| Formula | Symmetry | Case | Theory | Remark | Result | experimental value |
|---|---|---|---|---|---|---|
| ordered Mg₀.₅Cd₀.₅Y | P4mm | - | r²SCAN | - | e-ph resistivity at room temperature (I ∥ ab) 34.79 uOhm cm; c-axis electron-phonon resistivity at room temperature 62.43 uOhm cm; electron-phonon coupling parameter 0.592; electron mean free path λ (300 K) 3.978 nm | - |
| Heusler ScNi₂Sn | Fm3̄m | - | optB86b-vdW | - | V/N 15.0 Å3/atom | volume 15.10 Å³/atom (diffraction) |
| ordered Al₀.₂₅Sc₀.₂₅In₀.₅N | Cm | - | r²SCAN | - | V/N 11.3 Å3/atom | - |
| SnC (tin carbide) | P3m1 | (0001)-plane biaxial strain: +2.4%, cell clamped out of plane | PBEsol | - | strain-induced change in total energy 18.83 meV per atom; half-trace of the in-plane stress tensor (compression negative) 7.461 GPa | - |
| In2AlGaSe6 | P1 | - | PBEsol | doubtful | one-third of the trace of the high-frequency dielectric tensor 7.928; orientationally averaged refractive index in the long-wavelength limit 2.816 | - |
| CSi₁₁ | Pmm2 | - | PET-OMAD-S (machine-learned potential) | - | E_f 0.09 eV/atom | - |
| BaMg₄GeSi₂ | P4/mmm | - | PBEsol | - | E_f -0.36 eV/atom | - |
| Hf₂GaO | R3m | - | r2SCAN+D3(BJ)-ATM | - | V/N 15.2 Å3/atom | - |
| Ta5NbC6 | P-62m | - | r²SCAN | - | E_f -0.24 eV/atom | - |
| Mg3Zn3S2Se4 | Cm | -1% uniaxial strain along [010] | LDA | - | calculated direct gap Eg,dir 1.686 eV | - |
| CaCuAs | P6₃/mmc | - | PET-OMat-S (machine-learned potential) | - | wavenumber of the lowest-lying optical phonon at the Brillouin zone centre (negative if imaginary) 78.70 1/cm | - |
| Ba₆HfO₈ | Fm3̄m | - | DSH+SOC | - | calculated direct gap Eg,dir 5.164 eV | - |
| Gd₃YO | Pm3̄m | at 0.5 gigapascals | r²SCAN | - | V/N 25.5 Å3/atom | - |
| Ca2PbS3 | P-3m1 | - | r²SCAN | - | calculated direct gap Eg,dir 2.542 eV | - |
| RuNi2Cu | P-6m2 | - | PBEsol | - | elastic stiffness constant C13 152.1 GPa; elastic stiffness constant C33 377.9 GPa; elastic stiffness constant C44 76.86 GPa; νH 0.324; polycrystalline longitudinal sound velocity 5.916 km/s; polycrystalline transverse sound velocity 3.019 km/s | - |
| Hf₂TiC₃ | I4/mmm | - | HSE06 | - | V/N 11.7 Å3/atom | - |
| WInO4 | Cmmm | +1% biaxial strain in the (001) plane | r²SCAN | - | lattice parameter a 6.837 Å; b-axis lattice constant 7.067 Å; lattice constant c 3.021 Å; theoretical density 8.253 g/cm^3; avg. NN distance rNN 1.984 Å; distance from indium to the closest atom in its first coordination shell 2.142 Å | - |
| Sn3S4Se2 | C2/m | - | r2SCAN+rVV10 | doubtful | directionally averaged hole effective mass (harmonic mean) 0.500 mₑ | - |
| TiRhCu₂Al₈ | P422 | - | HSE06 | - | calculated electronic band gap 0.00 eV | - |
| hexagonal Mn₃Ge | P6₃/mmc | ε_[0001] = -0.75%, uniaxial | LDA (VWN) | - | electronic density of states near the Fermi level (within about 0.2 eV) 1.587 states/eV per atom; spin polarisation of the electronic states near the Fermi level -21.16 %; maximum local spin moment 2.153 Bohr magnetons | unstrained Mn3Ge (hexagonal, breathing kagome, P63/mmc): ordered moment 2.2 μB (for Mn, 10 K, polarized neutron diffraction) |
| Mo₃Rh₂Co | P6̄m2 | - | r²SCAN | - | lattice parameter a 2.731 Å; lattice constant c 13.09 Å; theoretical density 10.85 g/cm^3; avg. NN distance rNN 2.674 Å; distance from rhodium to the closest atom in its first coordination shell 2.726 Å; longest Rh–X distance (X = first-shell neighbor) 2.731 Å | - |
| Zr₃Ir₂RhAl₃ | P6̄2m | - | PBEsol | - | V/N 16.9 Å3/atom | - |
| RbNaO | R3̄m | - | PET-OMat-S (machine-learned potential) | - | B0 16 GPa | - |
| CdTe (cadmium telluride) | - | ε_[110] = +4.5%, uniaxial | r²SCAN | - | V/N 35.7 Å3/atom | unstrained CdTe (F-43m): volume 34.01 Å³/atom (diffraction) |
| SrPbSn2O6 | Imm2 | - | PBEsol | - | ε(0) 44.6 | - |
| GeSiC | P3m1 | ε_[0001] = -1%, uniaxial | r²SCAN | without LO-TO splitting | maximum zone-center phonon frequency (no LO-TO splitting) 753 1/cm | - |
| SbS2 | C2/m | +1% biaxial strain in the (001) plane | r2SCAN+D3(BJ) | - | strain-induced change in total energy 1.331 meV per atom; half-trace of the in-plane stress tensor (compression negative) 0.900 GPa | - |
| Co₄N (tetracobalt nitride) | Pm3̄m | (111)-plane biaxial strain: +3%, cell clamped out of plane | SevenNet-0 (machine-learned potential) | without LO-TO splitting | maximum zone-center phonon frequency (no LO-TO splitting) 376 1/cm | - |
| HgMg3O4 | P-4m2 | - | r2SCAN+rVV10 | - | directionally averaged hole effective mass (harmonic mean) 1.387 mₑ | - |
| Zr₃PbO₈ | I4̄2m | - | PBEsol | - | ε(0) 70.3 | - |
| Rb₂AcYS₄ | P2/m | - | PBEsol | - | ε(0) 12.8 | - |
| AlBN₂ | P3m1 | applied [112̄0]–[11̄00] shear of +2.25% | CHGNet 0.3.0 (machine-learned potential) | - | strain-induced change in total energy -6.437 meV per atom; shearing stress (τ) -8.064 GPa | - |